gallium mononitride (R3m), biaxially strained by +1.6% in the (0001) plane by Tersoff (force field) -> mean atomic volume 11.6 Å³/atom [measured: unstrained GaN (P63mc): volume 11.52 Å³/atom (diffraction)]
Hg2Mg3Se5 (R3m) by r2SCAN+rVV10 -> mean atomic volume 27.2 Å³/atom
AgSiY (P-62m) by PET-OMat-S (machine-learned potential) -> mean atomic volume 20.1 Å³/atom
AgAl6Cu (Fm-3m) by GGA-PBEsol -> mean atomic volume 15.6 Å³/atom
AsAuTe4 (C2/m), pressurized to 6 GPa by PET-OMat-S (machine-learned potential) -> mean atomic volume 25.2 Å³/atom
Cd4PbS3Te2 (R3m) by HISS+SOC -> mean atomic volume 30.7 Å³/atom
Ge3Ni4Sn5 (P-43m), +1.6% [001] uniaxial strain by HISS -> mean atomic volume 18.0 Å³/atom
Cs2HgPbCl6 (Fm-3m) by vdW-DF3-opt1 -> mean atomic volume 32.0 Å³/atom
Hg5MgSe4Te2 (P3m1) by r²SCAN -> mean atomic volume 31.0 Å³/atom
caesium tin chloride (I4/mcm) by SCAN+rVV10 -> mean atomic volume 33.2 Å³/atom [measured: CsSnCl3 (Pm-3m): volume 33.35 Å³/atom (diffraction)]
Ge4HfNb3Ta4 (Amm2) by r²SCAN -> mean atomic volume 17.5 Å³/atom
AsNb8P7 (Cmm2), biaxially strained by +1.6% in the (010) plane by r²SCAN -> mean atomic volume 16.5 Å³/atom
C54 titanium digermanide by HSEsol -> mean atomic volume 15.2 Å³/atom [measured: volume 15.97 Å³/atom (diffraction)]
GeMg2Se6Si (R3) by vdW-DF-cx -> mean atomic volume 22.5 Å³/atom
Hf2ScCu3Al6 (C2/m) by GGA-PBEsol -> mean atomic volume 15.7 Å³/atom
AuNbTi (P4/nmm) by HSE -> mean atomic volume 17.1 Å³/atom
C3Ga4 (R-3m), biaxially strained by +1.6% in the (0001) plane by GGA-PBEsol -> mean atomic volume 12.6 Å³/atom
IrPt (R-3m) by GGA-PBEsol -> mean atomic volume 14.5 Å³/atom
H2INa (Pmmn) by MACE-MPA-0 (machine-learned potential) -> mean atomic volume 28.9 Å³/atom
CSi2Sn5 (P3m1) by LAK -> mean atomic volume 27.7 Å³/atom
AlGa2N3 (Imm2) by DFT-LDA -> mean atomic volume 10.9 Å³/atom
AsLa2Sb (P4/mmm) by PET-OMat-S (machine-learned potential) -> mean atomic volume 32.5 Å³/atom
As4CdMg4Zn (Cm) by GGA-PBEsol -> mean atomic volume 20.4 Å³/atom
Al2Co (P-62m) by HSE -> mean atomic volume 12.7 Å³/atom